crystal	symmetry	system	method	remark	result	experiment
TaNi6Zn	P-6m2	-	PBEsol	doubtful: the average over energy may be far from the value at the Fermi level itself, and can even change the other way	density of states within about 0.4 eV of the Fermi level 0.840 states/eV per atom	-
Sr3SeTe2	Immm	-	optB88-vdW	-	calculated smallest direct gap 2.668 eV	-
hexagonal MoN	P6$_{3}$/mmc, No. 194	Hf$_\text{Mo}$ (site 1 of 2), 1 in 36	r²SCAN	-	lattice constant a 2.850 Å; lattice constant c 11.41 Å; mean distance from the doped site to its 6 nearest neighbours 2.236 Å; change in volume per atom 0.456 %	-
monoclinic Ta$_{4}$V$_{2}$Si$_{5}$	C2/c, No. 15	As$_\text{Si}$ (next to 3 Si, 5 Ta and 2 V), 1 in 20	HSE06	-	density of states within about 0.4 eV of the Fermi level 0.422 states/eV per atom	-
MoAs	P3m1	Bi substituting for As, 1 in 18	PBEsol	-	density of states within about 0.4 eV of the Fermi level 0.485 states/eV per atom	-
triclinic Mo$_{2}$RuTe$_{4}$	P-1, No. 2	(001) surface plane, 14.1 Å film	SCAN+rVV10	-	calculated smallest direct gap 0.330 eV	-
4H-SiC	P63mc	Mn substituting for Si (site 2 of 2), 1 in 16	r2SCAN+SOC	-	net spin moment of the cell 3 μB; largest spin moment on one atom 3.053 μB; largest orbital moment on one atom, in size 0.003 μB	-
trigonal PbI$_{2}$	P3m1, No. 156	-	HSE12	-	calculated band gap 3.19 eV	PbI2 (P-3m1): band gap 2.52 eV (bulk crystal)
monoclinic Mn$_{2}$Fe	C2/m, No. 12	(100) surface plane, 13.0 Å film	SevenNet-0 (machine-learned potential)	-	surface energy 2.13 J/m²	-
Ba4Ru4As3PF4	I4mm	-	r²SCAN	-	energy of formation -2.14 eV per atom	-
trigonal Ti$_{8}$In$_{2}$C$_{3}$N$_{3}$	P-3m1, No. 164	Al$_\text{In}$, 12.5% Al	v2-sregTM	-	density of states within about 0.4 eV of the Fermi level 0.339 states/eV per atom	-
tetragonal YVO$_{4}$	I4$_{1}$/amd, No. 141	Ba$_\text{Y}$, 1 in 6	WC	doubtful: the moment doesn't fit the electron count, so bands are partly filled on this k-mesh	net spin moment of the cell 0.522 μB; largest spin moment on one atom 0.053 μB	-
TaPt2	I4/mmm	(001) surface, 4.2 Å film	r²SCAN	-	surface energy 2.50 J/m²	-
tetragonal UPtGa$_{5}$	P4/mmm, No. 123	-	HSE06	not the ground state; doubtful	spin polarisation near the Fermi level -3.80 %; largest spin moment on one atom 1.884 μB	ordered moment 0.24 μB (for U, neutron diffraction)
tetragonal Zr$_{4}$PtGa	P4/mcc, No. 124	(101) surface plane, 8.4 Å film	LDA	-	work function 3.93 eV	-
hexagonal SrAs$_{2}$O$_{6}$	P6$_{3}$/mcm, No. 193	(10-11) surface plane, 5.9 Å film	HSE06	-	mean distance to the nearest neighbour 1.811 Å; distance between the film's outermost nuclei 5.682 Å; shortest distance between two atoms 1.636 Å	-
triclinic RhNi$_{3}$Ag$_{2}$	P1, No. 1	-	PET-OMat-S (machine-learned potential)	-	volume 13.7 Å³ per atom	-
Mg2ZrAg2Ga2	C2/m	-	vdW-DF3-opt2	-	density of states within about 0.4 eV of the Fermi level 0.454 states/eV per atom	-
monoclinic CuRu$_{5}$Pt$_{2}$Zn$_{2}$	C2, No. 5	-	r²SCAN	-	density 13.18 g/cm³; mean distance to the nearest neighbour 2.593 Å; lattice constant a 4.688 Å; lattice constant b 13.32 Å; lattice constant c 4.750 Å; β of the conventional cell 112.2 °	-
NaCaP	F-43m	-	PBEsol	doubtful	hole mass (harmonic mean over directions) 3.344 m_e	-
Heusler HfNi2Al	Fm-3m	(110) surface, 6.4 Å film	HSE12s+SOC	doubtful: it includes the strain energy of another functional's geometry	surface energy 1.84 J/m²	-
orthorhombic Ti$_{2}$BN	Cmcm, No. 63	(100) surface plane, 6.2 Å film	LDA	-	work function 3.86 eV	-
Ca5AuZn4	P4/mmm	-	r2SCAN+SOC	-	density of states within about 0.4 eV of the Fermi level 0.612 states/eV per atom	-
monoclinic Pt$_{2}$Pd$_{2}$Ni$_{5}$	C2/m, No. 12	(100) surface plane, 10.4 Å film	EAM (force field)	-	surface energy 1.92 J/m²	-